Calculated properties

Formula, Space group, Case, Method, Remark, Result, expt.
GaInPAs, R3m, -0.5% (0001) biaxial strain, GGA-PBE, -, cell volume per atom 24.9 Å³ per atom, -
hexagonal lanthanum oxysulfide, -, +2.4% (112̄0) biaxial strain, optB88-vdW, -, energy relative to the unstrained structure 11.57 meV atom⁻¹; ⟨σ∥⟩ (tension positive) 3.857 GPa, -
WSeTe, -, 2D form, HSE, -, theoretical band gap Eg 1.98 eV, -
Co₃MgO₄, P2/m, -, GGA-PBEsol, -, theoretical band gap Eg 0.00 eV, -
HgCd2S2Se, P3m1, -, vdW-DF-cx, doubtful: the gap is so narrow that the bands may be crossed or inverted, theoretical lowest direct bandgap 0.093 eV, -
ZrNbTaHfO₈, Cmm2, "under uniaxial strain of +3% in the [100] direction, other dimensions fixed", PET-OMat-S (machine-learned potential), -, energy relative to the unstrained structure 12.58 meV atom⁻¹; uniaxial stress (tension positive) 10.01 GPa, -
lead(II) oxide, -, 2D form, GGA-PBE, -, theoretical band gap Eg 2.72 eV, -
Ni₃PdGe₂Si₂, Pm, -, MACE-MPA-0 (machine-learned potential), -, Voigt–Reuss–Hill shear modulus 58.09 GPa; polycrystalline Young's modulus (Hill) 153.1 GPa, -
Pd3Co3Si2, Pmmm, -, GGA-PBE, doubtful: it includes the strain energy of another functional's geometry, formation energy per atom -0.21 eV per atom, -
ZnLi₃, Fm3̄m, -, PET-MAD-S 1.6 (machine-learned potential), -, formation energy per atom -0.09 eV per atom, -
SrMgZnN2, P2/c, -, PBE0, -, theoretical lowest direct bandgap 2.844 eV, -
MgPbSSe, R3m, -, PBEsol0, -, theoretical band gap Eg 3.00 eV, -
AlGaAsSb, P3m1, -, LDA, -, cell volume per atom 25.1 Å³ per atom, -
ZrAl₂O₅, Cmcm, +3% (001) biaxial strain, r²SCAN, -, lattice parameter a 3.741 Å; b-axis length 9.821 Å; lattice parameter c 9.986 Å; density 4.076 g/cm3; average nearest-neighbor distance ⟨dNN⟩ 1.919 Å; shortest Al nearest-neighbour distance 1.846 Å, -
BiAsSeTe2, -, "sheet, on the lattice of BiSbSeTe2", HSE, -, theoretical band gap Eg 0.76 eV, -
lanthanum niobate, P4̄m2, -, r²SCAN, -, theoretical band gap Eg 1.74 eV, "LaNbO4 (C2/c): optical gap = 4.35 eV (from a fit that allows for excitons, at an unstated temperature, by diffuse reflectance, on a powder)"
SnZrSr₂O₆, Amm2, -, SevenNet-0+D3(BJ) (machine-learned potential), -, cell volume per atom 14.1 Å³ per atom, -
Nb₂TaP₃, P6̄m2, -, GGA-PBE, without LO-TO splitting, highest optical phonon frequency at Γ 388 cm^-1, -
Fe₃CoB₂, Fmm2, -, optB86b-vdW, -, density of states N(E) averaged over approximately EF ± 0.2 eV 0.742 states/eV per atom; spin polarization near the Fermi level -13.57 %; largest single-site spin moment (m_max) 1.903 μB, -
fcc yttrium trihydride, -, -2.4% (001) biaxial strain, PET-OMat-S (machine-learned potential), -, cell volume per atom 8.6 Å³ per atom, unstrained YH3 (P-3c1): volume = 9.57 Å³/atom (diffraction)
B20 MnSi, P213, -, PET-OMat-S (machine-learned potential), -, Voigt–Reuss–Hill shear modulus 127.0 GPa; polycrystalline Young's modulus (Hill) 299.3 GPa; C11 317.9 GPa; C12 73.50 GPa; C44 130.4 GPa, "C11 = 320.6 GPa (single crystal, 6.5 K, ultrasonic pulse-echo), C12 = 86.96 GPa (cubic B20, single crystal, 300 K, resonant ultrasound spectroscopy), C44 = 126.4 GPa (cubic B20, single crystal, 34 K, resonant ultrasound spectroscopy)"
Ga5As4Sb, Cm, +1.5% uniaxial strain along [010], GGA-PBEsol, -, energy relative to the unstrained structure 1.699 meV atom⁻¹; uniaxial stress (tension positive) 1.493 GPa, -
Ru₃Mo₃Ge₂Si, P6̄, -, GGA-PBEsol, -, formation energy per atom -0.16 eV per atom, -
Zn₃Cd₂S₃Te₂, R3m, +1% biaxial (112̄0) strain at constant perpendicular cell length, GGA-PBEsol, -, energy relative to the unstrained structure 1.583 meV atom⁻¹; ⟨σ∥⟩ (tension positive) 1.241 GPa, -